When NpO (space group Fm-3m, no. 225) is calculated with LDA+U, the net spin moment is 1.82 μ_B/atom. In experiments on undoped KCdCO3F (P-6m2), the optical gap is 5.46 eV (powder, UV-vis diffuse reflectance). We ran DD-RSH-CAM on Rb substituting for K in KCdCO3F (space group P-6c2) (1 in 6) and found that its calculated widest DOS gap near the Fermi level E_F is 8.162 eV and its calculated E_LUMO − E_HOMO is 8.162 eV.